DFT results

| Formula | Space group | Case | Functional | Remark | Volume per atom [Å³ per atom] | experiment |
|---|---|---|---|---|---|---|
| Ca4Ni5As5 | Cmcm | - | PBE | - | 18.3 | - |
| beta-Co | - | - | PBEsol | - | 10.4 | volume = 11.17 Å³/atom (diffraction) |
| Mo6SnS8 | R-3 | +0.8% biaxial strain in the (10-10) plane | GFN1-xTB (tight binding) | - | 18.9 | unstrained Mo6SnS8 (R-3): volume = 18.39 Å³/atom (diffraction) |
| Ni$_{4}$Co$_{3}$Si$_{4}$ | P3m1, trigonal | - | PBEsol | - | 11.0 | - |
| SnCuAg$_{2}$ | P2$_{1}$/m, monoclinic | +1% uniaxial strain along [001] | PBE | - | 17.8 | - |
| MnSnSr$_{2}$O$_{6}$ | P4/mmm, tetragonal | - | PET-OMat-S (machine-learned potential) | not the ground state | 12.9 | - |
| BiAuH$_{4}$ | Cmmm, orthorhombic | - | PBE+D3(BJ) | - | 12.7 | - |
| BaB$_{2}$ZrO$_{6}$ | R-3, rhombohedral | - | PBEsol | - | 13.0 | BaB2ZrO6 (R3c): volume = 13.07 Å³/atom (diffraction) |
| chalcopyrite GaCuS$_{2}$ | - | +2.4% biaxial strain in the (100) plane | r2SCAN | - | 18.9 | unstrained GaCuS2 (I-42d): volume = 18.75 Å³/atom (diffraction) |
| ordered Zn$_{0.5}$Cd$_{0.5}$Te | P-4m2, tetragonal | - | r2SCAN+D3(BJ)-ATM | - | 31.3 | - |
| PtTiSi | Pnma, orthorhombic | -4.5% biaxial strain in the (001) plane | r2SCAN | - | 14.0 | - |
| IrNiSi | F-43m | - | PET-OMat-S (machine-learned potential) | - | 14.3 | - |
| VNb$_{2}$TaO$_{10}$ | Pm, monoclinic | at 6 GPa | PET-OMAD-S (machine-learned potential) | - | 12.0 | - |
| PdSe | P42/m | -1% uniaxial strain along [100] | PBEsol | - | 19.5 | unstrained PdSe (P42/mbc): volume = 19.50 Å³/atom (153 K, diffraction) |
| Co$_{2}$PBr | P-6m2, hexagonal | - | PBE | - | 14.5 | - |
| TaOSe | Cmmm, orthorhombic | - | r2SCAN | - | 16.5 | - |